Calculated properties

According to DFT-PBEsol, GaSc₄N₅ (R3̄m, #166) has an average volume per atom of 10.8 Å³ per atom.
According to DFT-PBEsol, YHg (R3̄m, #166) has an average volume per atom of 26.8 Å³ per atom. Measurements on YHg (Pm-3m) find a volume of 24.92 Å³/atom (diffraction).